DFT results

With PBE+D3(BJ), we obtain for GeSiC2 [R3m] (at a pressure of 4.5 GPa) an average volume per atom of 11.5 A^3/atom.
Calculations on BaSrTi2O6 [P4/mmm] with DFT-PBEsol yield a ΔHf of -3.39 eV per atom.
With DFT-PBE, we obtain for ScB4N5 [R3m] a ρ_calc of 3.595 g/cm3, an avg. NN distance rNN of 1.608 angstrom, a lattice parameter a of 2.697 angstrom, a unit cell dimension c of 34.80 angstrom and an average Sc-site bond length (4 nearest neighbors) of 1.994 angstrom.
Calculations on monoclinic TiO (+1% isotropic strain within the (001) plane) with DFT-PBEsol yield an average volume per atom of 10.6 A^3/atom. Measurements on unstrained TiO (C2/m) find a volume of 10.80 Å³/atom (diffraction).
Calculations on BaBiO2Cl [Cmcm] with r2SCAN+D4 yield an electron effective mass of 0.84 m0.
With DFT (LDA), we obtain for In2AlAs2Sb [Imm2] (-1.2% strain applied along the [001] axis) (remark: doubtful: the gap is so narrow that the bands may be crossed or inverted) a computed VBM–CBM gap of 0.13 eV.
Calculations on TaMoO4 [P21/c] (+3.38% shear strain between [001] and [010]) with DFT-PBE yield an avg. NN distance rNN of 2.028 angstrom, a min. Mo–1NN distance of 2.082 angstrom and a longest Mo–X distance (X = first-shell neighbor) of 2.163 angstrom.
Calculations on HfZrTi2O8 [P422] with DFT-PBEsol yield a ΔHf of -3.36 eV per atom.
With DFT-PBEsol, we obtain for VMoN2 [P-6m2] a near-Fermi-level density of states (DOS, window half-width ≈ 0.2 eV) of 0.523 states/eV per atom.
Calculations on RbNbO3 [P4mm] with DFT-PBEsol yield an average volume per atom of 16.0 A^3/atom. When RbNbO3 (P-1) is measured, the volume is 17.24 Å³/atom (diffraction).
With PBEsol+D3(BJ)-ATM, we obtain for α-quartz SiO2 (+1% isotropic strain within the (0001) plane) an E_strain of 0.655 meV atom⁻¹ and a half-trace of the in-plane stress tensor (compression negative) of 0.829 GPa.
With DFT-PBEsol, we obtain for Ge3STe2 [I4/mmm] an average volume per atom of 23.7 A^3/atom.
With MACE-MPA-0 (machine-learned potential), we obtain for CuZn2O3 [I-4m2] a bulk modulus B0 of 120 GPa.
With DFT-PBE, we obtain for SrHfO3 [P4/mbm] a ΔHf of -3.31 eV per atom. When SrHfO3 (monoclinic) is measured, the formation enthalpy is -1827 kJ/mol.
With DFT-PBEsol, we obtain for Mn6GaAl [Cmmm] a near-Fermi-level density of states (DOS, window half-width ≈ 0.2 eV) of 0.934 states/eV per atom, a spin polarization near EF of -48.14 % and a highest spin magnetic moment among all atomic sites of 2.512 μB.
With DFT-PBEsol, we obtain for BaTiO3 [Pm] (+1% isotropic strain within the (001) plane) (remark: doubtful) a lattice parameter a of 4.008 angstrom, a unit cell dimension c of 4.018 angstrom, an avg. NN distance rNN of 2.100 angstrom, a min. O–1NN distance of 1.848 angstrom and a longest O–X distance (X = first-shell neighbor) of 2.012 angstrom.